Computed values

## ZrTiSnS6 (space group #8)
MACE-MPA-0+D3(BJ) (machine-learned potential) results
mean atomic volume: 21.1 A^3/atom

## zinc-blende InP (space group F-43m)
r2SCAN meta-GGA results
mean atomic volume: 25.7 A^3/atom
experiment: volume 25.27 Å³/atom (diffraction)

## RbLiMgSe2 (space group #119)
TM results
mean atomic volume: 25.3 A^3/atom

## NaZnP (space group P63/mmc)
DFT-LDA results
mean atomic volume: 18.7 A^3/atom

## MoTeS4 (space group #10), biaxially strained by +2% in the (100) plane
rVV10 results
remark: doubtful: it relaxed to a cell whose proportions differ from the given one's by over 8%
mean atomic volume: 23.2 A^3/atom

## Na2LiAgBe4Sb4 (space group #12)
r2SCAN meta-GGA results
remark: doubtful: this method may have relaxed the cell to another structure than the given one
mean atomic volume: 21.2 A^3/atom

## Bi2GeO5 (space group #36), biaxially strained by +0.75% in the (100) plane
r2SCAN meta-GGA results
mean atomic volume: 14.8 A^3/atom
experiment: unstrained Bi2GeO5 (Cmc21): volume 14.46 Å³/atom (diffraction)

## La2Ag3Zn (space group #8)
r2SCAN+SOC results
mean atomic volume: 23.7 A^3/atom

## Co2FeSi (space group #225)
MACE-MPA-0 (machine-learned potential) results
mean atomic volume: 11.1 A^3/atom

## PtCoGeSi (space group #31)
HSEsol+SOC results
mean atomic volume: 13.5 A^3/atom

## YRhTe (space group #216)
DFT (PBEsol) results
mean atomic volume: 22.4 A^3/atom

## BaPdCuGa (space group R3m)
TM results
mean atomic volume: 22.7 A^3/atom